DFT results

Calculations on Sc2InAlO6 (R3) (+2% biaxial strain in the (0001) plane, other dimensions held) with r²SCAN yield a calculated band gap Eg of 4.25 eV.
With AM05, we obtain for ordered Mg₀.₇₅Cd₀.₂₅O (Pm-3m) ((111) biaxial strain, ε = -1%) (remark: doubtful) a mh* (harmonic average over directions) of 0.718 mₑ.
Calculations on CsRbGe2I6 (Pm) with GGA-PBEsol yield a lattice parameter a of 6.648 Å, a b-axis length of 8.266 Å, a lattice constant c of 8.123 Å, a volumetric mass density of 4.474 g/cm³, a mean nearest-neighbour (NN) spacing of 2.964 Å and a lattice angle β of the conventional cell of 110.7 °.
Calculations on a two-dimensional structure of ordered HfS₁.₅Se₀.₅ with r²SCAN yield a calculated minimum vertical band gap of 1.219 eV.
Calculations on PaCl4 (I41/amd) (on the lattice of PaBr4) with MACE-MPA-0 (machine-learned potential) yield a minimum optical phonon frequency ω_min at the Γ point (imaginary modes negative) of 10.23 cm-1.
With GW (G0W0 from PBEsol), we obtain for ordered GaSe₀.₅S₀.₅ (P-6m2) a calculated band gap Eg of 2.01 eV.
Calculations on BaZn₂Ga₂ (P4/nmm) with GGA-PBE yield a density of states within about 0.2 eV of the Fermi energy of 0.475 states/eV per atom.
With MACE-MPA-0 (machine-learned potential), we obtain for ScNi6C2Te2 (Pm) a mean atomic volume of 14.6 Å^3/atom.
Calculations on NaLiTaNbO₆ (R3) with DFT-LDA yield a mh* (harmonic average over directions) of 2.400 mₑ.
Calculations on Y₃FeAs₃ (Cmce) with GGA-PBE yield a lattice parameter a of 17.63 Å, a b-axis length of 6.013 Å and a lattice constant c of 11.95 Å.
Calculations on ZnGeN₂ (R-3m) ((10-10) biaxial strain, ε = +0.5%) with GGA-PBEsol (remark: without LO-TO splitting) yield a highest-frequency Γ mode without LO–TO splitting of 620 cm-1. In the lab, unstrained ZnGeN2 (Pna21) shows a highest zone-centre phonon of 785.9 cm⁻¹ (single crystal, polarized micro-Raman).
Calculations on W2SSe3 (P3m1) with PBE+D3(BJ) yield a calculated band gap Eg of 0.80 eV.
With GGA-PBE, we obtain for In4AlGa3P6As2 (Pm) (-0.8% biaxial strain in the (001) plane) a lattice parameter a of 7.021 Å, a b-axis length of 4.056 Å, a lattice constant c of 13.70 Å, a volumetric mass density of 4.456 g/cm³, a mean nearest-neighbour (NN) spacing of 2.459 Å and a minimum first-shell distance around Ga of 2.380 Å.
With GGA-PBE, we obtain for HfGeSi₄N₈ (Pm) a mh* (harmonic average over directions) of 1.219 mₑ, a polycrystalline shear modulus in the Voigt-Reuss-Hill approximation of 61.08 GPa, a modulus of elasticity (Hill average) of 165.7 GPa, a Poisson's ratio from the Hill-averaged bulk and shear moduli of 0.357 and a polycrystalline longitudinal sound velocity of 7.632 km s⁻¹.
With GGA-PBEsol, we obtain for ordered GaP₀.₅As₀.₅ (R-3m) (using the Al₂PAs cell parameters) a resistivity–mean free path product in the basal plane of 8.043 10⁻¹⁶ Ω m² and a c-axis resistivity–mean free path product of 8.221 10⁻¹⁶ Ω m².
Calculations on a two-dimensional structure of ordered Hf₀.₇₅Ti₀.₂₅Se₂ (+1% in-plane uniaxial strain perpendicular to the shortest lattice vector) with GGA-PBEsol yield an electron affinity of 5.31 eV.